Relaxed structures from a DFT study of Li on Mo's site in MoTe2 (P63/mmc)

They can include metastable forms and reference structures, such as a clean host or a free molecule. Learned potentials proposed many of the starting structures, and made any amorphous part.

A periodic cell (LiMo17Te36, charge +1), relaxed in r2SCAN+rVV10 with forces of up to 0.18 eV/Å left:
54
Lattice="10.6266 0 0 5.3133 9.2029 0 0 0 14.1809" pbc="T T T"
Te 8.893 7.203 1.602
Te 1.847 0.84 1.74
Te 5.359 1.027 1.685
Te 7.041 4.123 1.703
Te 10.487 4.301 1.707
Te 5.299 7.15 1.71
Te 12.396 7.224 1.7
Te 3.44 4.061 1.798
Te 9.023 1.152 1.867
Mo 3.585 1.916 3.52
Mo 7.037 2.122 3.525
Li 11.029 2.304 3.478
Mo 5.3 5.128 3.523
Mo 12.274 5.233 3.526
Mo 8.681 5.316 3.525
Mo 7.169 7.959 3.532
Mo 14.19 8.149 3.524
Mo 10.625 8.209 3.521
Te 9.029 1.154 5.176
Te 1.88 0.84 5.33
Te 3.442 4.054 5.251
Te 7.043 4.121 5.345
Te 10.49 4.279 5.322
Te 5.298 7.145 5.344
Te 12.397 7.23 5.345
Te 5.355 1.021 5.355
Te 8.901 7.199 5.449
Te 3.551 2.031 8.821
Te 7.098 2.034 8.823
Te 10.638 2.037 8.821
Te 5.311 5.096 8.823
Te 8.856 5.101 8.828
Te 12.402 5.102 8.819
Te 7.088 8.164 8.826
Te 10.639 8.174 8.834
Te 14.177 8.174 8.823
Mo 1.782 1.014 10.616
Mo 5.329 1.023 10.618
Mo 8.874 1.02 10.618
Mo 3.546 4.08 10.617
Mo 7.088 4.082 10.618
Mo 10.636 4.085 10.617
Mo 5.32 7.147 10.617
Mo 12.415 7.149 10.619
Mo 8.863 7.151 10.617
Te 3.548 2.033 12.414
Te 7.098 2.035 12.413
Te 10.638 2.037 12.413
Te 5.309 5.099 12.411
Te 8.855 5.103 12.406
Te 12.401 5.103 12.414
Te 7.087 8.168 12.408
Te 10.639 8.172 12.404
Te 14.178 8.174 12.412

A periodic cell (LiMo37Te76, charge +1), relaxed in r2SCAN+rVV10:
114
Lattice="-12.3977 -9.2029 0 -14.1688 6.1353 0 -7.0844 0 -14.1809" pbc="T T T"
Te -23.061 -5.063 -12.468
Te -19.594 -4.931 -12.458
Te -28.302 -2.062 -12.457
Te -17.733 -1.968 -12.462
Te -10.649 -2.008 -12.452
Te -21.298 -1.939 -12.461
Te -12.398 1.039 -12.454
Te -21.262 4.104 -12.462
Te -17.669 4.053 -12.469
Te -17.63 -8.319 -12.449
Te -26.573 -5.111 -12.438
Te -16.052 -5.146 -12.378
Te -24.812 -2.024 -12.434
Te -14.188 -2.04 -12.428
Te -26.604 1.047 -12.436
Te -15.932 1.035 -12.434
Te -23.068 1.069 -12.44
Te -19.51 1.067 -12.424
Te -21.136 -8.067 -12.268
Li -19.099 -6.912 -10.669
Mo -15.899 -7.28 -10.637
Mo -28.337 -4.093 -10.636
Mo -24.811 -4.082 -10.638
Mo -14.215 -4.089 -10.638
Mo -17.835 -3.958 -10.641
Mo -21.41 -3.936 -10.64
Mo -8.856 -1.06 -10.635
Mo -26.574 -1.001 -10.638
Mo -23.055 -0.966 -10.638
Mo -19.5 -0.979 -10.637
Mo -15.949 -1.005 -10.636
Mo -12.398 -0.989 -10.636
Mo -24.827 2.089 -10.637
Mo -21.299 2.1 -10.635
Mo -17.704 2.055 -10.636
Mo -14.154 2.055 -10.635
Mo -10.692 2.131 -10.638
Mo -19.442 4.954 -10.635
Te -8.727 1.138 -9.01
Te -16.054 -5.145 -8.9
Te -17.624 -8.321 -8.822
Te -23.059 -5.061 -8.809
Te -12.438 -5.088 -8.84
Te -19.595 -4.944 -8.832
Te -28.301 -2.06 -8.817
Te -24.812 -2.024 -8.843
Te -17.735 -1.972 -8.814
Te -14.187 -2.043 -8.844
Te -10.648 -2.009 -8.822
Te -21.298 -1.942 -8.815
Te -15.932 1.033 -8.837
Te -12.393 1.039 -8.817
Te -23.068 1.068 -8.834
Te -19.51 1.065 -8.848
Te -21.26 4.104 -8.808
Te -17.668 4.052 -8.803
Te -14.173 4.093 -8.835
Te -17.712 -4.088 -5.351
Te -19.473 -7.16 -5.343
Te -15.936 -7.161 -5.346
Te -12.393 -7.156 -5.339
Te -24.798 -4.09 -5.339
Te -21.257 -4.083 -5.344
Te -14.174 -4.091 -5.346
Te -10.629 -4.09 -5.34
Te -23.029 -1.022 -5.336
Te -19.485 -1.018 -5.341
Te -15.942 -1.019 -5.346
Te -12.396 -1.023 -5.347
Te -8.85 -1.016 -5.342
Te -5.307 -1.029 -5.334
Te -21.258 2.043 -5.335
Te -17.713 2.047 -5.335
Te -14.169 2.049 -5.342
Te -10.612 2.039 -5.349
Te -15.939 5.11 -5.334
Mo -23.023 -5.116 -3.551
Mo -19.482 -5.111 -3.553
Mo -14.172 -2.043 -3.553
Mo -12.395 1.024 -3.552
Mo -14.164 -8.177 -3.547
Mo -15.944 -5.114 -3.549
Mo -12.402 -5.109 -3.543
Mo -8.863 -5.114 -3.539
Mo -24.795 -2.046 -3.537
Mo -21.256 -2.042 -3.543
Mo -17.713 -2.044 -3.55
Mo -10.626 -2.042 -3.55
Mo -7.087 -2.047 -3.541
Mo -19.485 1.024 -3.54
Mo -15.941 1.022 -3.545
Mo -8.848 1.024 -3.542
Mo -5.307 1.022 -3.544
Mo -17.709 4.091 -3.533
Mo -14.169 4.09 -3.539
Te -21.252 -4.093 -1.754
Te -17.714 -4.089 -1.754
Te -14.177 -4.083 -1.753
Te -15.943 -1.023 -1.752
Te -12.399 -1.02 -1.757
Te -10.624 2.043 -1.754
Te -15.931 -7.158 -1.747
Te -12.395 -7.153 -1.746
Te -24.788 -4.097 -1.748
Te -10.632 -4.084 -1.743
Te -7.09 -4.092 -1.742
Te -23.025 -1.025 -1.738
Te -19.482 -1.022 -1.748
Te -8.855 -1.021 -1.749
Te -5.315 -1.022 -1.744
Te -17.71 2.043 -1.744
Te -14.165 2.043 -1.75
Te -7.078 2.05 -1.749
Te -15.935 5.125 -1.741

A periodic cell (LiMo17Te36, charge +1), relaxed in HSE06:
54
Lattice="10.6266 0 0 5.3133 9.2029 0 0 0 14.1809" pbc="T T T"
Te 8.903 7.192 1.647
Te 5.353 1.005 1.724
Te 5.307 7.122 1.75
Te 12.394 7.212 1.728
Te 1.858 0.823 1.781
Te 7.067 4.092 1.759
Te 10.504 4.294 1.753
Te 9.044 1.12 1.95
Te 3.451 4.046 1.851
Mo 3.597 1.893 3.545
Mo 7.033 2.084 3.549
Li 11.023 2.327 3.542
Mo 5.323 5.109 3.546
Mo 12.285 5.244 3.547
Mo 8.701 5.313 3.547
Mo 7.169 7.939 3.544
Mo 14.186 8.097 3.545
Mo 10.639 8.2 3.546
Te 9.048 1.115 5.143
Te 3.452 4.043 5.242
Te 1.864 0.818 5.316
Te 7.068 4.093 5.337
Te 10.504 4.286 5.332
Te 5.307 7.123 5.339
Te 5.351 1.002 5.369
Te 8.9 7.196 5.444
Te 12.396 7.212 5.364
Te 3.525 2.03 8.854
Te 7.073 2.034 8.858
Te 10.614 2.036 8.859
Te 5.287 5.095 8.861
Te 8.834 5.102 8.862
Te 12.38 5.101 8.854
Te 7.066 8.163 8.863
Te 10.617 8.173 8.867
Te 14.156 8.172 8.858
Mo 1.76 1.013 10.629
Mo 5.303 1.023 10.629
Mo 8.848 1.018 10.629
Mo 3.52 4.076 10.629
Mo 7.067 4.08 10.63
Mo 10.614 4.086 10.629
Mo 5.298 7.146 10.629
Mo 8.842 7.15 10.629
Mo 12.394 7.147 10.63
Te 3.525 2.03 12.404
Te 7.074 2.033 12.401
Te 10.614 2.035 12.399
Te 5.287 5.095 12.398
Te 8.834 5.102 12.395
Te 12.379 5.101 12.403
Te 7.066 8.164 12.397
Te 10.618 8.172 12.391
Te 14.156 8.172 12.4

A periodic cell (LiMo17Te36, net moment 1 μB), relaxed in HSE06:
54
Lattice="10.6266 0 0 5.3133 9.2029 0 0 0 14.1809" pbc="T T T"
Te 5.307 0.988 1.689
Te 10.528 4.267 1.735
Te 8.893 7.202 1.652
Te 12.356 7.2 1.694
Te 1.828 0.856 1.767
Te 3.456 4.05 1.842
Te 7.094 4.087 1.785
Te 5.301 7.122 1.766
Te 9.018 1.084 2.016
Mo 3.601 1.908 3.54
Mo 6.954 2.011 3.541
Li 11.084 2.363 3.54
Mo 5.306 5.095 3.541
Mo 8.784 5.312 3.542
Mo 12.304 5.263 3.54
Mo 7.182 7.974 3.541
Mo 14.106 8.048 3.542
Mo 10.619 8.197 3.541
Te 9.017 1.084 5.067
Te 3.455 4.049 5.24
Te 1.83 0.854 5.315
Te 7.094 4.086 5.297
Te 10.528 4.264 5.345
Te 5.301 7.122 5.316
Te 5.307 0.987 5.393
Te 8.893 7.202 5.431
Te 12.357 7.198 5.388
Te 3.532 2.038 8.858
Te 7.081 2.038 8.861
Te 10.62 2.042 8.862
Te 5.299 5.101 8.86
Te 8.841 5.108 8.862
Te 12.388 5.107 8.857
Te 7.071 8.17 8.864
Te 10.62 8.178 8.87
Te 14.164 8.178 8.86
Mo 1.768 1.019 10.633
Mo 5.31 1.028 10.633
Mo 8.855 1.023 10.633
Mo 3.532 4.084 10.633
Mo 7.076 4.086 10.633
Mo 10.621 4.093 10.633
Mo 5.306 7.15 10.633
Mo 8.846 7.155 10.633
Mo 12.399 7.153 10.632
Te 3.532 2.038 12.409
Te 7.082 2.038 12.406
Te 10.62 2.042 12.404
Te 5.299 5.1 12.406
Te 8.841 5.108 12.403
Te 12.389 5.107 12.407
Te 7.072 8.17 12.403
Te 10.621 8.176 12.396
Te 14.163 8.178 12.405

A periodic cell (LiMo17Te36, charge -1, net moment 2 μB), relaxed in HSE06 with forces of up to 0.13 eV/Å left:
54
Lattice="10.6266 0 0 5.3133 9.2029 0 0 0 14.1809" pbc="T T T"
Te 5.328 0.976 1.655
Te 10.545 4.226 1.734
Te 8.9 7.187 1.712
Te 12.362 7.19 1.675
Te 1.834 0.896 1.759
Te 7.074 4.093 1.777
Te 5.313 7.139 1.779
Te 3.45 4.043 1.864
Te 8.968 1.083 2.022
Mo 3.648 1.876 3.539
Mo 6.918 2.039 3.542
Li 11.07 2.34 3.538
Mo 5.309 5.106 3.54
Mo 8.79 5.252 3.539
Mo 12.294 5.272 3.542
Mo 14.086 8.038 3.54
Mo 7.168 8.068 3.541
Mo 10.67 8.209 3.541
Te 8.967 1.086 5.057
Te 3.451 4.043 5.217
Te 1.832 0.895 5.322
Te 7.075 4.095 5.305
Te 10.547 4.224 5.348
Te 5.313 7.138 5.303
Te 5.322 0.974 5.426
Te 8.901 7.184 5.369
Te 12.364 7.191 5.407
Te 3.532 2.039 8.859
Te 7.08 2.04 8.862
Te 10.62 2.042 8.861
Te 5.298 5.104 8.859
Te 8.843 5.107 8.86
Te 12.388 5.106 8.856
Te 7.074 8.17 8.859
Te 10.619 8.177 8.868
Te 14.164 8.179 8.861
Mo 1.768 1.018 10.633
Mo 5.31 1.027 10.635
Mo 8.856 1.024 10.633
Mo 3.533 4.086 10.634
Mo 7.077 4.089 10.633
Mo 10.621 4.093 10.634
Mo 5.308 7.153 10.634
Mo 8.847 7.153 10.633
Mo 12.399 7.154 10.633
Te 3.531 2.039 12.41
Te 7.083 2.041 12.406
Te 10.62 2.041 12.406
Te 5.299 5.103 12.409
Te 8.841 5.107 12.407
Te 12.389 5.106 12.409
Te 7.075 8.17 12.407
Te 10.619 8.173 12.399
Te 14.163 8.178 12.405

A periodic cell (LiMo17Te36, charge -2, net moment 3 μB), relaxed in HSE06:
54
Lattice="10.6266 0 0 5.3133 9.2029 0 0 0 14.1809" pbc="T T T"
Te 1.836 0.94 1.749
Te 5.335 0.982 1.669
Te 10.581 4.207 1.734
Te 8.89 7.189 1.72
Te 12.379 7.198 1.693
Te 7.092 4.085 1.792
Te 5.315 7.153 1.784
Te 8.884 1.032 1.875
Te 3.465 4.046 1.861
Mo 3.656 1.883 3.542
Mo 6.951 2.009 3.542
Li 10.867 2.224 3.538
Mo 5.313 5.114 3.541
Mo 8.817 5.246 3.541
Mo 12.316 5.276 3.541
Mo 7.159 8.099 3.541
Mo 14.099 8.087 3.541
Mo 10.664 8.205 3.541
Te 8.884 1.033 5.206
Te 3.465 4.046 5.221
Te 1.834 0.94 5.333
Te 7.092 4.086 5.291
Te 10.581 4.207 5.349
Te 5.314 7.154 5.299
Te 5.334 0.979 5.414
Te 8.89 7.188 5.362
Te 12.38 7.196 5.389
Te 3.537 2.041 8.855
Te 7.083 2.042 8.857
Te 10.624 2.045 8.862
Te 5.304 5.107 8.86
Te 8.848 5.109 8.854
Te 12.392 5.108 8.852
Te 7.077 8.174 8.854
Te 10.621 8.179 8.867
Te 14.166 8.181 8.855
Mo 1.777 1.017 10.632
Mo 5.313 1.032 10.635
Mo 8.854 1.023 10.633
Mo 3.534 4.087 10.633
Mo 7.085 4.089 10.633
Mo 10.625 4.101 10.634
Mo 5.312 7.16 10.633
Mo 8.846 7.153 10.632
Mo 12.404 7.154 10.632
Te 3.535 2.04 12.413
Te 7.085 2.042 12.41
Te 10.625 2.043 12.404
Te 5.304 5.106 12.406
Te 8.847 5.109 12.412
Te 12.393 5.109 12.412
Te 7.079 8.174 12.411
Te 10.622 8.174 12.399
Te 14.166 8.179 12.409

A periodic cell (LiMo17Te36, charge -3), relaxed in HSE06:
54
Lattice="10.6266 0 0 5.3133 9.2029 0 0 0 14.1809" pbc="T T T"
Te 1.851 0.969 1.739
Te 5.337 0.987 1.68
Te 10.605 4.179 1.748
Te 8.89 7.18 1.716
Te 12.383 7.195 1.7
Te 8.836 1.011 1.795
Te 7.097 4.083 1.796
Te 5.313 7.181 1.801
Te 3.476 4.051 1.86
Mo 3.671 1.893 3.543
Mo 6.963 1.998 3.542
Li 10.728 2.101 3.545
Mo 5.317 5.121 3.542
Mo 8.83 5.238 3.542
Mo 12.329 5.282 3.542
Mo 7.186 8.119 3.54
Mo 14.079 8.122 3.542
Mo 10.657 8.195 3.542
Te 3.476 4.052 5.226
Te 1.844 0.971 5.331
Te 8.826 1.008 5.308
Te 7.097 4.083 5.285
Te 10.604 4.181 5.338
Te 5.313 7.183 5.282
Te 5.342 0.984 5.404
Te 8.891 7.179 5.366
Te 12.383 7.195 5.384
Te 3.54 2.043 8.847
Te 7.085 2.042 8.847
Te 8.853 5.111 8.846
Te 12.393 5.11 8.844
Te 7.082 8.179 8.845
Te 14.166 8.186 8.843
Te 10.626 2.045 8.868
Te 5.308 5.112 8.868
Te 10.622 8.182 8.871
Mo 1.791 1.013 10.631
Mo 5.316 1.042 10.635
Mo 8.843 1.017 10.631
Mo 3.529 4.084 10.631
Mo 7.098 4.084 10.632
Mo 10.627 4.114 10.633
Mo 5.313 7.176 10.633
Mo 8.841 7.151 10.632
Mo 12.414 7.152 10.63
Te 3.537 2.042 12.419
Te 7.088 2.041 12.42
Te 10.626 2.044 12.395
Te 5.309 5.11 12.396
Te 8.851 5.111 12.417
Te 12.396 5.111 12.416
Te 7.083 8.179 12.419
Te 10.625 8.175 12.393
Te 14.165 8.184 12.417

A periodic cell (LiMo17Te36, charge -4, net moment 1 μB), relaxed in HSE06 with forces of up to 0.15 eV/Å left:
54
Lattice="10.6266 0 0 5.3133 9.2029 0 0 0 14.1809" pbc="T T T"
Te 1.825 0.962 1.742
Te 5.327 0.984 1.669
Te 10.602 4.176 1.743
Te 8.893 7.18 1.697
Te 12.367 7.2 1.664
Te 8.849 1.02 1.789
Te 7.095 4.086 1.796
Te 5.311 7.178 1.81
Te 3.456 4.046 1.855
Mo 3.659 1.889 3.536
Mo 6.942 1.982 3.528
Li 10.77 2.14 3.541
Mo 5.299 5.102 3.533
Mo 8.838 5.248 3.534
Mo 12.315 5.302 3.533
Mo 7.205 8.103 3.534
Mo 14.025 8.092 3.536
Mo 10.658 8.196 3.534
Te 3.457 4.048 5.213
Te 1.831 0.961 5.327
Te 8.857 1.024 5.267
Te 7.095 4.083 5.265
Te 10.6 4.178 5.332
Te 5.311 7.177 5.261
Te 5.336 0.984 5.397
Te 8.894 7.178 5.37
Te 12.365 7.196 5.404
Te 3.539 2.043 8.837
Te 7.086 2.039 8.836
Te 8.851 5.112 8.834
Te 12.392 5.11 8.834
Te 7.08 8.177 8.833
Te 14.167 8.189 8.829
Te 10.626 2.045 8.864
Te 5.308 5.112 8.863
Te 10.62 8.182 8.867
Mo 1.797 1.006 10.623
Mo 5.315 1.046 10.629
Mo 8.837 1.014 10.625
Mo 3.525 4.082 10.625
Mo 7.102 4.081 10.624
Mo 10.625 4.123 10.627
Mo 8.834 7.148 10.625
Mo 5.313 7.181 10.625
Mo 12.418 7.151 10.621
Te 3.535 2.041 12.417
Te 7.091 2.039 12.421
Te 10.627 2.044 12.385
Te 5.309 5.11 12.386
Te 8.849 5.111 12.416
Te 12.395 5.111 12.413
Te 7.082 8.179 12.417
Te 10.624 8.174 12.383
Te 14.165 8.186 12.415

A periodic cell (LiMo17Te36, charge -5), relaxed in HSE06:
54
Lattice="10.6266 0 0 5.3133 9.2029 0 0 0 14.1809" pbc="T T T"
Te 5.341 1.002 1.685
Te 12.403 7.208 1.703
Te 1.819 0.984 1.765
Te 8.845 1.014 1.817
Te 7.114 4.098 1.798
Te 10.625 4.178 1.755
Te 5.334 7.157 1.79
Te 8.893 7.191 1.762
Te 3.494 4.06 1.856
Mo 3.675 1.915 3.546
Mo 6.953 2.022 3.54
Mo 5.333 5.12 3.544
Mo 8.87 5.217 3.544
Mo 12.35 5.286 3.541
Mo 7.149 8.129 3.545
Mo 14.118 8.07 3.549
Mo 10.677 8.222 3.544
Li 10.728 2.128 3.556
Te 3.492 4.063 5.231
Te 1.83 0.983 5.326
Te 8.843 1.009 5.276
Te 7.115 4.096 5.282
Te 10.621 4.173 5.334
Te 5.336 7.153 5.307
Te 8.893 7.192 5.326
Te 5.348 1 5.401
Te 12.399 7.2 5.387
Te 7.102 2.044 8.833
Te 3.55 2.052 8.832
Te 8.863 5.123 8.829
Te 12.408 5.116 8.83
Te 7.096 8.179 8.824
Te 14.177 8.195 8.825
Te 10.64 2.056 8.903
Te 5.325 5.12 8.893
Te 10.635 8.187 8.901
Mo 1.841 0.992 10.632
Mo 8.822 1.004 10.634
Mo 5.325 1.084 10.639
Mo 3.515 4.076 10.635
Mo 7.142 4.072 10.635
Mo 10.636 4.173 10.638
Mo 8.82 7.138 10.635
Mo 12.456 7.136 10.632
Mo 5.327 7.218 10.635
Te 3.547 2.049 12.44
Te 7.105 2.043 12.444
Te 10.641 2.054 12.366
Te 5.326 5.118 12.377
Te 8.858 5.124 12.444
Te 12.412 5.117 12.439
Te 7.099 8.185 12.442
Te 10.638 8.181 12.37
Te 14.176 8.195 12.437

A periodic cell (LiMo17Te36, charge -1), relaxed in HSE06 with forces of up to 0.11 eV/Å left:
54
Lattice="10.6266 0 0 5.3133 9.2029 0 0 0 14.1809" pbc="T T T"
Te 5.334 0.985 1.652
Te 10.526 4.264 1.731
Te 8.905 7.198 1.677
Te 12.373 7.216 1.677
Te 1.844 0.859 1.766
Te 7.064 4.093 1.772
Te 5.309 7.11 1.768
Te 3.422 4.029 1.866
Te 9.013 1.104 2.038
Mo 3.666 1.864 3.54
Mo 6.925 2.038 3.538
Li 11.125 2.375 3.533
Mo 5.292 5.083 3.539
Mo 8.73 5.278 3.539
Mo 12.28 5.3 3.537
Mo 7.154 7.976 3.539
Mo 14.114 8.04 3.54
Mo 10.658 8.223 3.539
Te 9.011 1.103 5.042
Te 3.421 4.029 5.212
Te 1.845 0.859 5.311
Te 7.066 4.093 5.305
Te 10.526 4.258 5.343
Te 5.308 7.109 5.311
Te 5.336 0.984 5.426
Te 8.907 7.196 5.401
Te 12.372 7.213 5.401
Te 3.532 2.038 8.86
Te 7.081 2.039 8.866
Te 10.622 2.043 8.862
Te 5.296 5.101 8.858
Te 8.839 5.107 8.864
Te 12.387 5.106 8.857
Te 7.07 8.168 8.863
Te 10.617 8.177 8.872
Te 14.166 8.18 8.862
Mo 1.767 1.016 10.635
Mo 5.309 1.026 10.638
Mo 8.858 1.024 10.635
Mo 3.531 4.085 10.635
Mo 7.072 4.089 10.635
Mo 10.619 4.093 10.636
Mo 5.306 7.147 10.636
Mo 8.844 7.153 10.635
Mo 12.398 7.153 10.633
Te 3.531 2.038 12.412
Te 7.084 2.04 12.408
Te 10.622 2.042 12.409
Te 5.295 5.101 12.413
Te 8.838 5.107 12.407
Te 12.388 5.108 12.411
Te 7.071 8.168 12.408
Te 10.62 8.172 12.398
Te 14.164 8.178 12.405

A periodic cell (LiMo17Te36, charge -1), relaxed in HSE06 with forces of up to 0.14 eV/Å left:
54
Lattice="10.6266 0 0 5.3133 9.2029 0 0 0 14.1809" pbc="T T T"
Te 5.326 0.986 1.676
Te 10.539 4.232 1.719
Te 8.893 7.186 1.697
Te 12.363 7.199 1.687
Te 1.826 0.882 1.753
Te 7.069 4.091 1.776
Te 5.304 7.127 1.771
Te 3.45 4.042 1.861
Te 9.002 1.096 2.035
Mo 3.632 1.873 3.539
Mo 6.935 2.041 3.54
Li 11.107 2.365 3.535
Mo 5.311 5.105 3.54
Mo 8.792 5.252 3.539
Mo 12.279 5.272 3.54
Mo 7.164 8.038 3.54
Mo 14.097 8.04 3.54
Mo 10.654 8.217 3.54
Te 9.001 1.097 5.044
Te 3.45 4.041 5.219
Te 1.827 0.881 5.325
Te 7.07 4.091 5.303
Te 5.305 7.127 5.31
Te 5.325 0.985 5.404
Te 10.54 4.228 5.359
Te 8.892 7.183 5.383
Te 12.363 7.197 5.393
Te 3.532 2.038 8.859
Te 7.081 2.04 8.863
Te 10.621 2.043 8.861
Te 5.296 5.101 8.858
Te 8.84 5.107 8.862
Te 12.387 5.107 8.856
Te 7.071 8.17 8.861
Te 10.619 8.177 8.871
Te 14.165 8.179 8.861
Mo 1.767 1.018 10.634
Mo 5.309 1.026 10.636
Mo 8.857 1.024 10.634
Mo 3.531 4.085 10.634
Mo 7.073 4.088 10.635
Mo 10.62 4.093 10.635
Mo 5.307 7.149 10.634
Mo 8.845 7.153 10.634
Mo 12.398 7.153 10.633
Te 3.531 2.038 12.412
Te 7.083 2.04 12.408
Te 10.621 2.042 12.409
Te 5.296 5.101 12.412
Te 8.84 5.107 12.407
Te 12.388 5.108 12.411
Te 7.072 8.169 12.408
Te 10.62 8.174 12.398
Te 14.164 8.178 12.406

A periodic cell (LiMo17Te36, charge +1, net moment 2 μB), relaxed in HSE06 with forces of up to 0.15 eV/Å left:
54
Lattice="10.6266 0 0 5.3133 9.2029 0 0 0 14.1809" pbc="T T T"
Te 8.917 7.2 1.635
Te 5.314 0.981 1.667
Te 12.354 7.189 1.675
Te 1.859 0.851 1.791
Te 7.078 4.097 1.765
Te 10.527 4.268 1.776
Te 5.309 7.135 1.756
Te 3.474 4.054 1.856
Te 8.959 1.07 2.042
Mo 3.636 1.896 3.541
Mo 6.904 2.055 3.542
Li 11.058 2.321 3.544
Mo 5.338 5.122 3.542
Mo 8.733 5.326 3.543
Mo 12.314 5.276 3.544
Mo 7.193 7.946 3.539
Mo 14.103 8.011 3.541
Mo 10.633 8.198 3.542
Te 8.956 1.074 5.043
Te 3.476 4.053 5.229
Te 1.859 0.85 5.292
Te 7.079 4.096 5.319
Te 10.527 4.27 5.309
Te 5.309 7.135 5.326
Te 5.311 0.98 5.415
Te 8.914 7.204 5.448
Te 12.358 7.192 5.411
Te 3.532 2.04 8.861
Te 7.081 2.04 8.863
Te 10.619 2.04 8.859
Te 5.298 5.102 8.858
Te 8.84 5.108 8.867
Te 12.389 5.106 8.859
Te 7.071 8.171 8.866
Te 10.622 8.18 8.87
Te 14.166 8.179 8.86
Mo 1.764 1.023 10.633
Mo 5.311 1.029 10.633
Mo 8.858 1.025 10.632
Mo 3.535 4.087 10.632
Mo 7.073 4.089 10.633
Mo 10.622 4.087 10.63
Mo 5.306 7.149 10.631
Mo 8.851 7.158 10.632
Mo 12.401 7.155 10.63
Te 3.532 2.04 12.405
Te 7.083 2.041 12.404
Te 10.618 2.041 12.405
Te 5.298 5.102 12.406
Te 8.841 5.106 12.398
Te 12.389 5.106 12.403
Te 7.071 8.17 12.398
Te 10.624 8.177 12.393
Te 14.164 8.178 12.401

A periodic cell (LiMo17Te36, charge -2, net moment 1 μB), relaxed in HSE06:
54
Lattice="10.6266 0 0 5.3133 9.2029 0 0 0 14.1809" pbc="T T T"
Te 1.848 0.928 1.744
Te 5.332 0.978 1.668
Te 10.569 4.2 1.737
Te 8.905 7.178 1.707
Te 12.367 7.185 1.681
Te 7.08 4.093 1.786
Te 5.316 7.176 1.807
Te 8.887 1.043 1.894
Te 3.462 4.049 1.858
Mo 3.66 1.885 3.541
Mo 6.936 2.017 3.541
Li 10.961 2.253 3.54
Mo 5.306 5.109 3.541
Mo 8.814 5.246 3.541
Mo 12.303 5.267 3.543
Mo 7.215 8.104 3.542
Mo 14.048 8.085 3.542
Mo 10.666 8.195 3.541
Te 8.887 1.045 5.191
Te 3.463 4.049 5.225
Te 1.846 0.928 5.335
Te 7.08 4.093 5.294
Te 10.57 4.199 5.346
Te 5.316 7.175 5.276
Te 5.333 0.976 5.414
Te 8.905 7.176 5.375
Te 12.368 7.185 5.402
Te 3.536 2.042 8.854
Te 7.082 2.042 8.856
Te 10.623 2.043 8.862
Te 5.302 5.109 8.859
Te 8.847 5.108 8.854
Te 12.39 5.108 8.852
Te 7.076 8.174 8.853
Te 10.619 8.178 8.868
Te 14.164 8.181 8.854
Mo 1.777 1.016 10.632
Mo 5.311 1.031 10.635
Mo 8.851 1.021 10.632
Mo 3.533 4.087 10.633
Mo 7.082 4.088 10.632
Mo 10.623 4.099 10.634
Mo 5.309 7.161 10.633
Mo 8.844 7.151 10.632
Mo 12.402 7.153 10.632
Te 3.534 2.04 12.413
Te 7.084 2.042 12.411
Te 10.624 2.042 12.404
Te 5.303 5.108 12.407
Te 8.845 5.107 12.411
Te 12.391 5.108 12.412
Te 7.078 8.174 12.412
Te 10.619 8.173 12.397
Te 14.163 8.18 12.41

A periodic cell (LiMo17Te36, net moment 3 μB), relaxed in HSE06 with forces of up to 0.11 eV/Å left:
54
Lattice="10.6266 0 0 5.3133 9.2029 0 0 0 14.1809" pbc="T T T"
Te 5.319 0.971 1.63
Te 8.917 7.2 1.696
Te 12.357 7.188 1.659
Te 1.851 0.918 1.791
Te 7.083 4.097 1.777
Te 10.568 4.224 1.774
Te 5.322 7.138 1.772
Te 3.481 4.058 1.862
Te 8.883 1.042 2.037
Mo 3.675 1.888 3.541
Mo 6.854 2.042 3.543
Li 10.977 2.273 3.541
Mo 5.332 5.116 3.543
Mo 8.794 5.275 3.542
Mo 12.322 5.285 3.544
Mo 14.084 7.991 3.541
Mo 7.172 8.06 3.542
Mo 10.675 8.216 3.542
Te 8.887 1.051 5.041
Te 3.482 4.057 5.223
Te 1.848 0.917 5.292
Te 7.085 4.097 5.309
Te 10.57 4.226 5.315
Te 5.322 7.138 5.313
Te 8.917 7.198 5.388
Te 12.36 7.191 5.426
Te 5.313 0.968 5.453
Te 3.533 2.042 8.861
Te 7.082 2.042 8.862
Te 10.619 2.04 8.859
Te 5.302 5.105 8.856
Te 8.844 5.108 8.862
Te 12.392 5.107 8.858
Te 7.074 8.172 8.861
Te 10.621 8.179 8.868
Te 14.166 8.18 8.86
Mo 1.766 1.022 10.632
Mo 5.312 1.028 10.634
Mo 8.858 1.025 10.632
Mo 3.538 4.089 10.632
Mo 7.077 4.092 10.632
Mo 10.623 4.089 10.63
Mo 5.309 7.152 10.631
Mo 8.851 7.156 10.631
Mo 12.4 7.156 10.631
Te 3.532 2.042 12.405
Te 7.084 2.043 12.404
Te 10.619 2.041 12.405
Te 5.302 5.106 12.408
Te 8.844 5.107 12.401
Te 12.391 5.106 12.403
Te 7.075 8.171 12.401
Te 10.622 8.175 12.395
Te 14.165 8.179 12.402
